[PET-MAD-S 1.6+D3(BJ) (machine-learned potential)] Bi2Sb2Te3S3 (Pm): ΔHf = -0.3 eV/atom
[MACE-MPA-0 (machine-learned potential)] FeSi-type RuSi (P2₁3, #198), (111) biaxial strain, ε = +1.5%: strain-induced change in total energy = 7.594 meV atom⁻¹, average of the two in-plane principal stresses (tension taken as positive) = 5.877 GPa
[PBEsol] Cu3AuSn6 (R-3m): ΔHf = -0.1 eV/atom
[LDA] Cd₂TeCl₂ (P-3m1, #164): lowest optical phonon frequency at Γ (imaginary shown as negative) = 70.45 cm⁻¹
[HSE06+D3] Xe (Fm-3m, #225), external pressure of 4 GPa: mean atomic volume = 43 Å^3/atom
[r²SCAN] Lu₂CrAlO₆ (P4/mmm, #123) (remark: not the ground state): mean atomic volume = 10 Å^3/atom
[GLLB-SC] PbGe₂Br₆ (C2/m, #12) (remark: doubtful: the cells may differ in a second way, such as a distortion that only some of them made, so their differences needn't come from the stated change): orientationally averaged effective hole mass (harmonic average) = 5.471 mₑ
[PBEsol] RhCo₇ (Fm-3m, #225): elastic stiffness c44 = 162.8 GPa, largest atomic spin magnetic moment = 1.782 μ_B, magneto-crystalline anisotropy energy per atom (positive values indicate an easy axis) = 0.000 meV atom⁻¹, volumetric magnetocrystalline anisotropy Kmc (positive for easy axis, negative for easy plane) = 0.000 MJ/m³, element-resolved orbital moment for the most magnetic element = 0.073 μ_B, Voigt-Reuss-Hill Poisson ratio ν_VRH = 0.289
[MACE-MPA-0 (machine-learned potential)] La4NiPdSn8 (Cm): mean atomic volume = 27 Å^3/atom
[LDA] GeC (P3m1, #156), external pressure of 4 GPa: calculated Eg^dir = 3.557 eV
[r²SCAN] BaV₃O₈ (C2/m, #12): average of the 6 shortest interatomic distances from the Ba site = 2.778 angstrom
[PBEsol] Ti₆C₅S (C2/m, #12): mean atomic volume = 11 Å^3/atom
[PBEsol] Sc₅IrIn₄ (P4/mmm, #123), (001) biaxial strain, ε = +1%: R(589 nm) = 53.95 %, 589 nm refractive index = 3.159, k (589 nm) = 3.185, 193 nm refractive index = 0.790, k (193 nm) = 2.277
[PBEsol] MnB₄ (Pnnm, #58), (100) biaxial strain, ε = +1%: mean density of states in a window of roughly ±0.2 eV centred on EF = 0.178 states/eV per atom, spin polarisation of the electronic states near the Fermi level = -19.42 %, largest atomic spin magnetic moment = 0.562 μ_B, strain-induced change in total energy = 2.749 meV atom⁻¹, average of the two in-plane principal stresses (tension taken as positive) = 7.359 GPa
[r²SCAN] MnNi₆ (R-3m, #166): net magnetic moment μ = 1.1 Bohr magnetons per atom
[MACE-MPA-0 (machine-learned potential)] Ba₂AlO₃Br (P4/nmm, #129): mean atomic volume = 20 Å^3/atom
[r²SCAN] La₆Al₂NO (Fm-3m, #225), (110) biaxial strain, ε = -2%: strain-induced change in total energy = 9.498 meV atom⁻¹, average of the two in-plane principal stresses (tension taken as positive) = -2.968 GPa
[PBEsol] spinel ZnGa2O4 (Fd-3m): mean atomic volume = 10 Å^3/atom
[r²SCAN] ordered CrTa₀.₅Nb₀.₅C₂ (R-3m, #166), R-3m ordered phase, 20% dissimilar pairs: ΔHf = -0.3 eV/atom
[MACE-MPA-0 (machine-learned potential)] 4H-Ag, ε_[0001] = -3%, uniaxial: mean atomic volume = 18 Å^3/atom; vs expt.: unstrained Ag (P63/mmc): volume 18.04 Å³/atom (diffraction)
[LDA] MnAu₂Sn (Fm-3m, #225), ε_[111] = +1.5%, uniaxial: net magnetic moment μ = 1.0 Bohr magnetons per atom
[HSE06] ErZrCo2 (P4/mmm): calculated electronic band gap = 0.0 eV
[HISS] Sc3Cu4 (I4/mmm), +1.6% biaxial strain in the (001) plane, other dimensions held: mean density of states in a window of roughly ±0.2 eV centred on EF = 0.350 states/eV per atom, spin polarisation of the electronic states near the Fermi level = 14.97 %, largest atomic spin magnetic moment = 0.290 μ_B
[r2SCAN+D3(BJ)] C₄H₆AuF₆N₂P (Pa-3, #205), ε_[110] = +1%, uniaxial (remark: doubtful: the cells may differ in a second way, such as a distortion that only some of them made, so their differences needn't come from the stated change): calculated Eg^dir = 4.966 eV